Calculated properties

When the NbSiAs (100) surface [P4/nmm] (5.3 Å thin film) is calculated with PBE+SOC, the electronic density of states near the Fermi level (within about 0.2 eV) is 0.869 states/eV per atom.
When neutral Al on the Sb site in Al3As2Sb [Cm] (30-atom supercell) is calculated with HSE06@PBE (remark: doubtful), the calculated width of the largest electronic gap close to EF is 0.688 eV.
When a neutral vacant Sb site in cobalt triantimonide [Im-3] (32-atom supercell) is calculated with SCAN, the largest local magnetic moment (spin contribution) is 0.832 μB.
We ran DFT-PBE on La2Ni8AlGa [P-6m2] (remark: doubtful: it includes the strain energy of another functional's geometry) and found that its ΔEf is -0.37 eV atom⁻¹.
When a Cr dopant on a Nb site (12-fold site) in Nb3B4 [Immm] (-2% equibiaxial strain parallel to (001), Cr doping level 16.7%) is calculated with DFT-PBE, the cell length a is 3.085 Å, the length of lattice vector b is 3.241 Å, the c lattice constant is 14.05 Å, the average bond length at the dopant site (12 nearest neighbors) is 2.413 Å and the per-atom volume change ΔV/V0 is -1.503 %.
We ran DFT-PBE on the LaY3P4 (100) surface [I4/mmm] (11.6 Å thin film) and found that its surface energy γ is 0.65 J/m^2.
We ran HSE03 on a 2D sheet of Nb3VS4Se4 and found that its largest local magnetic moment (spin contribution) is 2.027 μB.
We ran SCAN on an As dopant on a P site (next to 2 Ga and 2 In) in In4GaAlP6 [Pm] (1 of 12 replaced) (remark: doubtful: it includes the strain energy of another functional's geometry) and found that its substitutional energy is 0.06 eV.
When zinc-blende GaAs [F-43m] is calculated with WC, the ΔEf is -0.33 eV atom⁻¹. Experiment gives it a formation enthalpy of -87.7 kJ/mol, or -0.4545 eV/atom (298 K, tin solution calorimetry).
We ran PBEsol+D3 on the (010) surface of SiGe2N4 [P21/m] (7.6 Å film) and found that its ionization potential (IP) is 5.91 eV.
When the neutral Cu interstitial in ordered KCl0.5Br0.5 [R-3m] (28-atom supercell) is calculated with DFT-PBEsol, the maximum displacement of a host atom from its unrelaxed position is 0.308 Å.
When the In4GaAs2Sb3 (11-20) surface [R3m] (6.7 Å thin film) is calculated with DFT-PBE (remark: doubtful: it includes the strain energy of another functional's geometry), the surface energy γ is 0.41 J/m^2.